Hf2CoGa8 in P4/mmm was studied in r2SCAN, where its mass density equals 9.15 g/cm^3, its E_hull (compound itself excluded from the hull) equals 11 meV per atom, its cohesive energy equals 4.01 eV per atom and its DOS(EF) equals 0.36 per eV per atom.
CaPt3S4 in Pm-3n was studied in r2SCAN+rVV10, where its computed bandgap equals 0.00 eV.
Within r2SCAN+rVV10, KBaPt4 in F-43m is found to have a heat of formation of -0.62 eV per atom.
Within r2SCAN, Sc2Hf in Cmcm is found to have a net magnetic moment μ of 0.20 μ_B/atom.
Within r2SCAN, Th3Ni2B2C3 in I4/mmm is found to have a mean atomic volume of 14.4 Å³ per atom.
Within HSE06, WO3 (tungsten trioxide) in P2_1/c is found to have a computed bandgap of 3.11 eV. Experimentally, WO3 (phase not stated) has a band gap of 2.8 eV (orthorhombic).
Within PBE, the TiN (B1) system at a degree of N richness of 0.98 is found to have an average work function of 4.13 eV and an average surface stress f of 0.377 N/m.
NaNiGe in P4/nmm was studied in r2SCAN+rVV10, where its mass density equals 4.73 g/cm^3, its E_hull (compound itself excluded from the hull) equals 17 meV per atom, its cohesive energy equals 3.58 eV per atom and its DOS(EF) equals 0.35 per eV per atom.
Cs2LiCoH6 in P-3m1 was studied in r2SCAN, where its net magnetic moment μ equals 0.00 μ_B/atom.
NdNi2As2 in P4/nmm was studied in PBEsol, where its mean atomic volume equals 16.1 Å³ per atom. In the lab, it shows a volume of 16.15 Å³/atom (diffraction).
Ag3Hg3Sn4O12(0001) in P-62m was studied in r2SCAN, where its surface energy equals 0.19 J m-2.
K2ZrO3 (potassium zirconate) in Cmcm was studied in r2SCAN, where its heat of formation equals -2.68 eV per atom.